Simulation summary

Within r2SCAN+rVV10, an IST(011) slab in #71 is found to have a workfunction of 4.42 eV.
a V3W6Mo2(80-1) slab in #12 was studied in r2SCAN meta-GGA, where its workfunction equals 4.79 eV.
a Zn10PbSn(110) slab in #141 was studied in r2SCAN meta-GGA, where its workfunction equals 4.05 eV.
a NdCrB4(221) slab in #65 was studied in r2SCAN meta-GGA, where its workfunction equals 3.67 eV.
Within DFT (PBEsol), a ScHf2N3(150) slab in #71 is found to have a workfunction of 2.26 eV.
a Co8Sn(301) slab in #139 was studied in r2SCAN meta-GGA, where its workfunction equals 4.77 eV.
The (10-11) surface of WP in P63/mmc was studied in r2SCAN meta-GGA, where its workfunction equals 4.35 eV.
Within r2SCAN meta-GGA, an Ag3Cd3In(110) slab in #107 is found to have a workfunction of 4.32 eV.
Within r2SCAN+D4, a zirconium tritelluride(021) slab in #63 is found to have a workfunction of 5.25 eV.
Within r2SCAN meta-GGA, the (011) surface of NbZn2Ga in Cmcm is found to have a workfunction of 4.18 eV.
Within r2SCAN+rVV10, a Ga2Ge3Se(001) slab in #119 is found to have a workfunction of 5.09 eV.
The (120) surface of CoNi4 in I4/m was studied in r2SCAN meta-GGA, where its workfunction equals 4.38 eV.
a TiAl9(151) slab in #65 was studied in r2SCAN meta-GGA, where its workfunction equals 4.17 eV.
an ordered Ta0.5Nb0.5Ge0.5Si1.5(110) slab in #99 was studied in DFT (PBEsol), where its workfunction equals 4.08 eV.
a SrIrO3(0001) slab in #148 was studied in r2SCAN meta-GGA, where its workfunction equals 3.93 eV. As measured, SrIrO3 (orthorhombic perovskite, Pnma) has a work function of 5.3 eV (film, XPS secondary electron cut-off).
Within r2SCAN meta-GGA, an YAlB4(201) slab in #65 is found to have a workfunction of 3.96 eV.